compound & symmetry & case & method & atomic volume [Å³/atom] & expt. \\
\hline
2H-LiNbS2 & P63/mmc & -1.5% uniaxial strain along [0001] & PET-MAD-S 1.6 (machine-learned potential) & 15.7 & unstrained LiNbS2 (P63/mmc): volume = 15.49 Å³/atom (diffraction) \\
sphalerite TeZn & - & -1% biaxial strain in the (001) plane & Stillinger-Weber (force field) & 28.1 & unstrained TeZn (F-43m): volume = 28.22 Å³/atom (diffraction) \\
C2MoV & R-3m & - & r2SCAN meta-GGA & 9.6 & - \\
L12 Al3Sc & - & at 15 GPa & DFT (PBEsol) & 14.9 & - \\
antifluorite K2Te & - & - & DFT (PBEsol) & 44.3 & volume = 46.50 Å³/atom (diffraction) \\
wurtzite CdS & P63mc & - & PBE+D3(BJ) & 24.8 & volume = 25.12 Å³/atom (diffraction) \\
cubic Rb2S & - & - & r2SCAN+D4 & 38.8 & volume = 37.31 Å³/atom (diffraction) \\
δ′-NNb & - & +1.2% biaxial strain in the (0001) plane & r2SCAN meta-GGA & 10.8 & unstrained NNb (P63/mmc): volume = 10.55 Å³/atom (diffraction) \\
AuIr & P-6m2 & - & PET-OMat-S (machine-learned potential) & 16.2 & - \\
FeH6Mg2 & Fm-3m & - & r2SCAN meta-GGA & 7.1 & volume = 7.38 Å³/atom (diffraction) \\
β-Sn & - & +0.8% biaxial strain in the (001) plane & PET-OMAD-S (machine-learned potential) & 27.1 & unstrained Sn (I41/amd): volume = 27.06 Å³/atom (298 K, diffraction) \\
B3 BeSe & - & at 5 GPa & MACE-MPA-0+D3(BJ) (machine-learned potential) & 16.3 & - \\
half-Heusler HfNiSn & - & +3.6% biaxial strain in the (001) plane & PET-OMAD-S (machine-learned potential) & 19.4 & unstrained HfNiSn (F-43m): volume = 18.76 Å³/atom (diffraction) \\
AlAs3Ga2 & I-4m2 & +2.25% uniaxial strain along [100] & DFT (PBEsol) & 23.3 & - \\
AlIn2P3 & I-4m2 & - & DFT (PBE) & 24.3 & - \\
rock-salt BaS & Fm-3m & +0.75% biaxial strain in the (111) plane & DFT (PBE) & 34.4 & unstrained BaS (Fm-3m): volume = 32.58 Å³/atom (diffraction) \\